Simulation summary

Task: estimate the GGA-PBE result for ordered Ta0.4Nb0.6N (space group #166) (at 5 GPa).
Answer: volume strain ε_V -1.536 %

Q: What does GGA-PBEsol give for LiGaO2 (space group P4/mmm)?
A: The mass per unit volume is 5.424 g/cc and the nearest-neighbor distance averaged over all atoms is 1.906 Å.
As measured, LiGaO2 (orthorhombic, class 2mm, Pna21) has a density of 4.19 g/cm³.

Task: estimate the r²SCAN result for HfZrO4 (space group I41/a) (+1% biaxial strain in the (001) plane).
Answer: CBM effective mass 0.88 m₀

Task: estimate the r²SCAN result for Ti4ZnPbC2 (space group #187).
Answer: atomic volume 15 Å³/atom

Q: What does HSE give for a nanosheet of Bi2Te2Se?
A: The calculated electronic band gap is 1.7 eV.

Task: estimate the GGA-PBEsol result for Ta2CN (space group #59).
Answer: mean density of states in a window of roughly ±0.4 eV centred on E_F 0.367 states/eV per atom

Q: What does GGA-PBEsol give for wurtzite gallium arsenide?
A: The mass per unit volume is 5.300 g/cc, the nearest-neighbor distance averaged over all atoms is 2.448 Å, the a-axis lattice constant is 3.990 Å, the c-axis lattice parameter is 6.575 Å and the avg. NN distance at the Ga site (4 neighbors) is 2.451 Å.
As measured, it has a = 3.989, c = 6.564 Å (powder). As measured, GaAs (F-43m) has a density of 5.32 g/cm³ (semi-insulating).

Q: What does GGA-PBEsol give for Na2TaSbO6 (space group #225) (at 12 GPa) (remark: without LO-TO splitting)?
A: The highest optical phonon frequency at Γ is 1030 cm^-1.

Task: estimate the GGA-PBE result for GeBiInTe4 (space group #119).
Answer: enthalpy of formation -0.1 eV/atom

Q: What does PET-MAD-S 1.6 (machine-learned potential) give for ZnTiI6 (space group #148) (remark: without LO-TO splitting)?
A: The highest optical phonon frequency at Γ is 196 cm^-1.

Task: estimate the GGA-PBE result for GeSi5 (space group #51) (remark: without LO-TO splitting).
Answer: highest optical phonon frequency at Γ 492 cm^-1

Task: estimate the GGA-PBEsol result for MgP2H8 (space group P-3m1) (remark: doubtful: it includes the strain energy of another functional's geometry).
Answer: enthalpy of formation 0.3 eV/atom

Task: estimate the LDA result for In2Al2NAs3 (space group #160).
Answer: atomic volume 22 Å³/atom

Q: What does GGA-PBEsol give for Co4Ti3Al (space group Im-3m)?
A: The mean density of states in a window of roughly ±0.2 eV centred on E_F is 0.849 states/eV per atom, the spin polarisation in the vicinity of the Fermi level is 25.93 % and the largest on-site spin moment is 0.554 Bohr magnetons.

Task: estimate the GGA-PBEsol result for ScGaO3 (space group #12) (+3.38% shear strain between [001] and [010]).
Answer: calculated smallest direct gap 3.428 eV

Q: What does PET-OMat-S (machine-learned potential) give for Ir6Li6Zn2SnGe (space group Fmm2)?
A: The lowest ω_opt(Γ) (< 0 if imaginary) is 47.09 cm^-1.

Task: estimate the r²SCAN result for HfZr2N3 (space group #8).
Answer: atomic volume 12 Å³/atom

Task: estimate the HSE06@PBE result for Li8HfO6 (space group #148) (+1% uniaxial strain along [0001]).
Answer: calculated smallest direct gap 7.163 eV

Q: What does LDA give for Zn2GaAl3O8 (space group Cm) (+2.4% biaxial strain in the (100) plane) (remark: doubtful)?
A: The hole eff. mass (directional harmonic avg.) is 1.653 m₀.

Q: What does r²SCAN give for barium iron tantalate (space group #123)?
A: The magnetic moment is 0.5 μB per atom.

Task: estimate the MACE-MPA-0 (machine-learned potential) result for Pb2AlNbO6 (space group #123).
Answer: compression modulus 166 GPa

Q: What does MACE-MPA-0+D3(BJ) (machine-learned potential) give for La2GeI2 (space group #166)?
A: The modulus of rigidity (Hill average) is 12.86 GPa, the E_Hill is 33.18 GPa, the elastic modulus C11 is 53.52 GPa, the elastic modulus C12 is 18.00 GPa, the elastic modulus C13 is 12.36 GPa and the elastic modulus C33 is 45.81 GPa.

Task: estimate the PBE0@PBE result for Tl3AsSe2S (space group #8) (+1.6% uniaxial strain along [001]).
Answer: calculated smallest direct gap 2.207 eV

Task: estimate the LDA result for PtIr3GeSi3 (space group #6) (remark: doubtful: it includes the strain energy of another functional's geometry).
Answer: enthalpy of formation -0.7 eV/atom

Q: What does revPBE give for SrCu2As2 (space group #139) (on the lattice of SrPd2As2)?
A: The calculated electronic band gap is 0.0 eV.
Experimentally, unstrained SrCu2As2 (I4/mmm) has a band gap of 0 eV (a metal, no gap).

Q: What does GGA-PBE give for ordered Ba0.5Sr0.5TiO3 (space group #38) (-1.5% biaxial strain in the (001) plane)?
A: The a-axis lattice constant is 3.897 Å, the b-axis lattice constant is 7.796 Å, the c-axis lattice parameter is 8.675 Å, the mass per unit volume is 5.251 g/cc, the nearest-neighbor distance averaged over all atoms is 2.043 Å and the smallest first-neighbour distance of barium is 2.723 Å.

Task: estimate the r²SCAN result for SnWO5 (space group #6) (+1.5% biaxial strain in the (010) plane) (remark: doubtful).
Answer: CBM effective mass 0.86 m₀

Task: estimate the GGA-PBE result for Ti3VS5Se3 (space group #156).
Answer: calculated electronic band gap 0.0 eV

Task: estimate the r²SCAN result for Sn3CO8 (space group #5).
Answer: hole eff. mass (directional harmonic avg.) 3.003 m₀, modulus of rigidity (Hill average) 48.14 GPa and E_Hill 128.3 GPa

Q: What does MACE-MPA-0 (machine-learned potential) give for lead metastannate (space group #221) (on the lattice of PbTiO3)?
A: The modulus of rigidity (Hill average) is 105.8 GPa, the E_Hill is 277.5 GPa, the elastic modulus C11 is 427.1 GPa, the elastic modulus C12 is 155.1 GPa, the elastic modulus C44 is 89.34 GPa and the Poisson's ratio (Hill) is 0.312.

Task: estimate the GGA-PBEsol result for SiO2 (space group P6222) (+2% uniaxial strain along [0001]) (remark: doubtful).
Answer: hole eff. mass (directional harmonic avg.) 2.292 m₀

Task: estimate the LDA result for ordered In0.6Ga0.4Sb (space group #160) (-1.5% biaxial strain in the (0001) plane) (remark: doubtful).
Answer: mean density of states in a window of roughly ±0.2 eV centred on E_F 0.022 states/eV per atom